Calculations on Ag3BiS2Se2 [P1, triclinic] with GGA-PBEsol yield a calculated electronic band gap of 0.00 eV.
With EV93, we obtain for the (1 0 0) BaScSn surface [P4/nmm, tetragonal] (9.9-Å-thick slab) a calculated electronic band gap of 0.00 eV.
Calculations on the (001) surface of BaMoO4 [P21/m] (7.5 Å film) with r²SCAN yield a calculated electronic band gap of 4.64 eV. Experiment gives bulk BaMoO4 (scheelite, I41/a) an optical gap of 4.5 eV (powder, ball-milled 5 h at 500 rpm, crystallite size 24 nm, UV-Vis absorption).
With HSE03, we obtain for the (1 0 0) FrHgLiSe2 surface [I-4m2, tetragonal] (6.6-Å-thick slab) a calculated electronic band gap of 1.57 eV.
Calculations on the (1 0 0) face of platinum silicide (PtSi) [I4/mcm, tetragonal] (8.2-Å-thick slab) with HSE yield a calculated electronic band gap of 0.00 eV. As measured, bulk PtSi (B31, Pnma) has a band gap of 0 eV (a metal, no gap).
Calculations on the (11-20) CuPt2Sc4Zn surface [R-3m, rhombohedral] (4.6-Å-thick slab) with HSE yield a calculated electronic band gap of 0.00 eV.
With r²SCAN, we obtain for the (1 1 0) face of lithium magnesium nitride (LiMgN) [F-43m, cubic] (8.8-Å-thick slab) a calculated electronic band gap of 1.67 eV. When bulk LiMgN (alloy, Fm-3m) is measured, the band gap is 3.2 eV (photoacoustic spectroscopy).
Calculations on the (100) surface of Y4SiGeS2 [I-4m2] (5.6 Å film) with GGA-PBEsol yield a calculated electronic band gap of 0.00 eV.
With GGA-PBEsol, we obtain for the (100) surface of Sc2Cu2In [P4/mbm] (10.7 Å film) a calculated electronic band gap of 0.00 eV.
With HSE, we obtain for CoPdSb4 [P21/c, monoclinic] a calculated electronic band gap of 0.00 eV.
With HSE, we obtain for Pb3S2Te3Zn2 [Cm, monoclinic] a calculated electronic band gap of 1.34 eV.
With HSEsol, we obtain for a sheet of MgSnSi2O6 [R3] (3 layers) a calculated electronic band gap of 2.67 eV.